First-principles data

Task: estimate the GFN1-xTB (tight binding) result for SnSi7 in Amm2 (at the lattice parameters of GeSi7).
Answer: electronic density of states near the Fermi level (within about 0.2 eV) 0.035 states/eV per atom, GH 37.60 GPa, E_Hill 99.86 GPa, Voigt-Reuss-Hill Poisson ratio ν_VRH 0.328, polycrystalline longitudinal elastic wave velocity vl 7.069 km/s and polycrystalline shear wave velocity 3.576 km/s

Task: estimate the MS2 result for V3O4 in Fd-3m (remark: doubtful).
Answer: volume per atom 10.9 Å3/atom

As measured, Pb0.5Sn0.5Te (alloy, cubic rocksalt, Fm-3m) has a highest zone-centre phonon of 29.04 cm⁻¹ (5 K, inelastic neutron scattering).
Q: What does PBE give for PbSnTe2 in R-3m (remark: without LO-TO splitting)?
A: The highest optical phonon frequency at Γ is 104 cm-1.

Q: What does PBE give for KGdCr2O6 in P4/mmm?
A: The volume per atom is 11.1 Å3/atom.